## Al₂TeS₄ (space group C2/m)
MN12-SX results
calculated lowest direct bandgap: 2.783 eV

## C₂H₇N₃O₂ (space group P-1), at 2 GPa
r²SCAN+rVV10 results
hole effective mass mh* harmonically averaged over directions: 2.908 m0

## SnF4 (space group C2/c), at 4 GPa
vdW-DF results
electron effective mass m*: 0.49 m0

## Ga (space group Fm-3m)
hybrid DFT (HSE06) results
remark: doubtful: it includes the strain energy of another functional's geometry
ΔE relative to Pa-3: -37.98 meV/atom

## C₁₀H₈I₂N₂Pt (space group C2/c), at 2 GPa
rVV10 results
V/N: 11.6 Å3/atom
expt.: C10H8I2N2Pt (C2/c) at ambient pressure: volume = 13.24 Å³/atom (295 K, diffraction)

## Zr₂Zn₃Al₃ (space group Pmmm), biaxially strained by -0.75% in the (100) plane
PET-MAD-S 1.6 (machine-learned potential) results
V/N: 16.4 Å3/atom

## RuCu3Al3 (space group R3m)
PET-OMat-S (machine-learned potential) results
enthalpy of formation: -0.16 eV per atom

## Cu3AsTe4 (space group Pmn21)
hybrid DFT (HSE06) results
calculated band gap Eg: 0.00 eV

## Fe7Ni (space group Cmmm)
EAM (force field) results
V/N: 11.6 Å3/atom

## Ni₃Cu₂Ga (space group Cmmm), +1% axial strain in the [001] direction
MACE-MPA-0 (machine-learned potential) results
strain energy: 0.298 meV/atom
σ (uniaxial, tension positive): 0.829 GPa

## α-germanium(II) selenide (space group Pnma)
r²SCAN+rVV10 results
hole effective mass mh* harmonically averaged over directions: 1.159 m0

## MnCu₅Sb (space group P4/mmm)
SCAN results
DOS near EF (about ±0.2 eV): 0.386 states/eV per atom
DOS spin polarization near EF: -15.24 %
highest spin moment of any atom: 3.834 Bohr magnetons

## Pb₃Te₂Br₂ (space group C2/m)
MACE-MPA-0 (machine-learned potential) results
Hill-averaged shear modulus GH: 7.84 GPa
Hill-averaged Young's modulus: 19.99 GPa
VRH Poisson's ratio: 0.274
polycrystalline P-wave velocity: 2.022 km/s
shear sound speed (polycrystalline): 1.128 km/s
Debye temperature ΘD from the average sound velocity: 109.4 K

## Pd₇Sn (space group Fm-3m)
RPA@PBEsol results
remark: doubtful: it includes the strain energy of another functional's geometry
enthalpy of formation: -0.31 eV per atom

## wurtzite cadmium(II) selenide, +2.25% shear deformation between [0001] and [11-20]
DD-r²SCANH results
calculated band gap Eg: 1.89 eV
expt.: unstrained CdSe (P63mc): band gap = 1.7 eV (bulk)

## HfSn₂PtS₈ (space group P2/m), constrained to the HfSn₂PtSe₈ lattice
rev-vdW-DF2 results
remark: doubtful
hole effective mass mh* harmonically averaged over directions: 1.208 m0

## MnAu₅Sb (space group P4/mmm)
DFT (r2SCAN) results
polycrystalline P-wave velocity: 3.153 km/s
shear sound speed (polycrystalline): 1.268 km/s
Debye temperature ΘD from the average sound velocity: 158.9 K

## GeS2 (space group Ibam)
vdW-DF-cx results
electron effective mass m*: 0.60 m0

## TaVTi₂Se₈ (space group P-1)
DFT (r2SCAN) results
magnetization M: 0.17 Bohr magnetons per atom

## Fr₂PtH₄ (space group I4/mmm)
hybrid DFT (HSE06) results
elastic stiffness c13: 9.33 GPa
elastic stiffness c33: 25.24 GPa
elastic stiffness c44: 5.07 GPa
VRH Poisson's ratio: 0.329
polycrystalline P-wave velocity: 1.780 km/s
shear sound speed (polycrystalline): 0.898 km/s

## C₄H₃Cl₂NS (space group P2₁/c), at 1.5 GPa
MS2 results
hole effective mass mh* harmonically averaged over directions: 2.239 m0

## CrB (space group Cmcm), +3% shear strain between [001] and [100]
hybrid DFT (HSE06) results
calculated band gap Eg: 0.00 eV
expt.: unstrained CrB (orthorhombic, Bf type, Cmcm): band gap = 0 eV (metallic, no gap)

## Cd₅HgS₃TeSe₂ (space group Cm), biaxially strained by -1.6% in the (001) plane
hybrid DFT (HSE06) results
calculated band gap Eg: 1.03 eV

## C10H12As2O8S2 (space group P-1)
HSE06+D3(BJ) results
remark: doubtful: the cell isn't fully relaxed
V/N: 10.5 Å3/atom

## Ca₂PtAu (space group Amm2), ε = +2.4% along [100], all other strain components zero
DFT (r2SCAN) results
DOS near EF (about ±0.2 eV): 0.338 states/eV per atom
Fermi-surface average of vF: 7.066 10⁵ m/s
strain energy: 3.887 meV/atom
σ (uniaxial, tension positive): 2.171 GPa

## Ag₃Rh₃Ir₆Al₄ (space group Cm), at 8 GPa
hybrid DFT (HSE06) results
DOS near EF (about ±0.4 eV): 0.563 states/eV per atom

## cubic perovskite BaNbO₃ (space group Pm-3m)
vdW-DF-cx results
DOS near EF (about ±0.2 eV): 0.247 states/eV per atom

## Pb₂SnSi₃C₆ (space group P1)
SevenNet-l3i5 (machine-learned potential) results
lowest optical-branch frequency at the BZ center (negative for an imaginary mode): 53.20 1/cm

## Fe6CAs2 (space group P-31m), at 10 GPa
DFT-PBEsol results
DOS near EF (about ±0.2 eV): 0.950 states/eV per atom
DOS spin polarization near EF: -12.24 %
highest spin moment of any atom: 1.403 Bohr magnetons

## MoCoPt2 (space group P4/mmm)
DFT (r2SCAN) results
remark: doubtful
V/N: 14.3 Å3/atom

## Ruddlesden-Popper Sr₂HfO₄ (space group I4/mmm)
DFT (r2SCAN) results
enthalpy of formation: -3.52 eV per atom

## Li₂HgSiSSe₃ (space group Cm)
DFT (r2SCAN) results
50th-percentile optical transition energy: 5.701 eV